Simulation summary

## Sr4Al6O12Te (#217), temperature: 300
PBEsol results
κ_lat,c (300 K, BTE, PBEsol): 1.42 W m-1 K-1

## La6Al11NbO28 (lanthanum aluminum niobium oxide) (#5)
r2SCAN results
total magnetic moment per atom: 0.0 Bohr magnetons per atom

## LaGeBi (#63)
r2SCAN+rVV10 results
shear modulus μ: 41 GPa
modulus of elasticity in tension: 101 GPa

## ScGaN2 (scandium gallium nitride) (#26), gap: HSE06, wavelength: 589, thickness: 500
r2SCAN results
calculated E_P at the smallest direct gap: 1.69 eV

## BaSe2S (P-421m)
HSE06 results
calculated minimum direct energy gap: 2.00 eV

## (001) Zn2Sn2As3N surface (#5), alternate slab termination
r2SCAN results
specific surface energy: 0.7 J/m2

## BaFeF4 (barium iron fluoride) (#36)
HSE06 results
atomic volume: 16 Å³/atom
observed: volume 15.33 Å³/atom (diffraction)

## Sc6Mg2N (scandium magnesium nitride) (#225)
G₀W₀@r2SCAN results
hot-electron lifetime at 2 eV (G0W0): 2.6 fs
electron inelastic mean free path λ at 2 eV in the G0W0 approximation: 0.49 nm
electron inelastic mean free path λ at 5 eV in the G0W0 approximation: 0.2 nm
τ_h at 2 eV (G₀W₀): 1.7 fs
hole λ_inel (2 eV, G₀W₀): 0.9 nm

## Ca3YMn3O3(BO3)4 (#6)
r2SCAN+U with the gap of HSE06, with independent particles results
thin-film extinction coefficient (k) at λ = 193 nm: 0.22
film n at 193 nm: 1.98

## Cu2In2SeS3 (#5)
r2SCAN results
r2SCAN electron-phonon coupling constant λ at a doping of 0.1 holes per atom: 0.18
ω_log (r2SCAN, 0.1 holes/atom): 12.6 meV
anisotropic T_c at a doping of 0.1 holes per atom (r2SCAN): 0.0 K
r2SCAN superconducting transition temperature at a doping of 0.1 holes per atom: 0.0 K

## FeNi5P (P4/mmm)
r2SCAN results
bulk modulus: 208 GPa

## Cu2BeSiTe4 (I-4)
r2SCAN+rVV10 results
κ_L along the highest-κ direction at 300 K (r2SCAN, BTE): 12.65 W m-1 K-1

## stannite-type Cu2ZnSiTe4
r2SCAN+rVV10 results
lowest Grüneisen coefficient of Brillouin-zone-centre vibrations with frequencies exceeding 50 cm⁻¹: -1.52
mode Grüneisen parameter γ_i for the highest zone-centre optical mode: 1.15
pressure derivative of the highest Raman-active phonon frequency: 6.74 cm⁻¹ per GPa
slope of wavenumber versus pressure for the highest mode at the Brillouin zone centre: 6.74 cm⁻¹ per GPa
highest zone-centre vibrational wavenumber excluding the longitudinal-optical (LO) shift: 352 1/cm
hydrostatic bulk modulus: 60 GPa

## (320) wurtzite-derived zinc titanium nitride surface
r2SCAN results
remark: may be polar
specific surface energy: 1.9 J/m2

## Zn3V2O8 (Cmce)
r2SCAN+rVV10 results
enthalpy of formation: -2.2 eV/atom

## GaSn2Bi (I-42d)
LDA results
crystallographic density D_x: 6.62 g/cm^3
signed distance to the hull of all other phases (positive above): 77 meV/atom
density of states at the Fermi level: 0.13 per eV per atom

## SrSi2 (P4332)
r2SCAN results
enthalpy of formation: -0.4 eV/atom
observed: SrSi2 (I41/amd): formation enthalpy -120.9 kJ/mol (298 K, Knudsen effusion mass spectrometry and weight loss)

## Cu3ScSe3 (R-3)
r2SCAN results
bulk modulus: 71 GPa

## Zn3Ti2O7 (Cmc21)
DD-r2SCANH with spin-orbit coupling results
calculated band gap E_g: 4.6 eV

## ZnAl2GeN4 (I-42m)
HSE06 results
lattice thermal conductivity κ_a at 300 K (Boltzmann transport, HSE06 hybrid functional): 83.40 W m-1 K-1
lattice thermal conductivity κ_b at 300 K from HSE06 BTE calculations: 83.40 W m-1 K-1
BTE-predicted c-direction phonon thermal conductivity κ_ph at 300 K in HSE06: 75.46 W m-1 K-1
phonon mean free path at 50% cumulative lattice thermal conductivity at 300 K (BTE, HSE06): 330.9 nm
mean lattice contribution to the thermal conductivity at 300 K with all elements monoisotopic (Boltzmann equation, HSE06): 88.78 W m-1 K-1
four-phonon scattering rate normalized to the total rate for heat-carrying phonons at 300 K (BTE at the HSE06 level): 2.5 %

## Nb3B4 (niobium boride) (#71)
r2SCAN, harmonic results
maximum phonon frequency (r2SCAN): 752 1/cm
softest cell-doubling zone-boundary phonon in r2SCAN (imaginary frequencies given as negative): 118 1/cm
first phonon band gap edge ratio from r2SCAN (upper/lower, 1 when there is no gap): 1.56
volumetric heat capacity at 298 K in the harmonic approximation (r2SCAN): 2.745 MJ/(m³·K)

## Li3AuTl2 intermetallic (#123)
r2SCAN results
atomic volume: 18 Å³/atom

## Bi4GeTe7 (#164)
r2SCAN+rVV10 results
remark: without LO-TO splitting
highest optical phonon frequency at Γ: 152 1/cm

## Lu2UO6 (lutetium uranium oxide) (#71)
Boltzmann equation in r2SCAN results
r2SCAN BTE coherent share of κ_lat at 300 K: 9.01 %
κ_ph anisotropy (most conductive over least conductive direction) at T = 300 K in r2SCAN: 1.04
lattice thermal conductivity along the least conductive direction at 300 K (r2SCAN): 8.14 W m-1 K-1
mean fractional phonon linewidth ⟨Γ/ω⟩ at T = 300 K from r²SCAN: 3.1 %
κ_l,avg (300 K, phonon BTE, r2SCAN): 8.27 W m-1 K-1

## SbSeS5 (P1)
r2SCAN+rVV10 results
crystallographic density D_x: 3.03 g/cm^3
signed distance to the hull of all other phases (positive above): 106 meV/atom
cohesion energy: 2.99 eV/atom

## CsNdZnTe3 (cesium neodymium zinc telluride) (#63)
r2SCAN+rVV10 results
shear modulus μ: 13 GPa
modulus of elasticity in tension: 31 GPa

## Gd2Mn2C3 (gadolinium manganese carbide) (#12)
r2SCAN results
bulk modulus: 132 GPa

## La2InTe (lanthanum indium telluride) (#63)
HSE06 results
phonon mean free path at 50% cumulative lattice thermal conductivity at 300 K (BTE, HSE06): 28.8 nm
four-phonon scattering rate normalized to the total rate for heat-carrying phonons at 300 K (BTE at the HSE06 level): 14.4 %

## Ca3Ga3SbSi2O14 (#150)
r2SCANh results
calculated band gap E_g: 5.4 eV

## NiCuAl intermetallic (#63)
r2SCAN results
atomic volume: 12 Å³/atom

## Ca2Rh3Bi5 (Ibam)
r2SCAN+rVV10 results
total magnetic moment per atom: 0.0 Bohr magnetons per atom

## HfAs2 (Pnma)
G₀W₀@r2SCAN results
reduction in band dispersion at E_F by G₀W₀ corrections to r²SCAN: -6 %
G0W0 occupied bandwidth (r2SCAN starting point): 7.25 eV
quasiparticle renormalization factor Z at E_F from G₀W₀ on top of r²SCAN: 0.746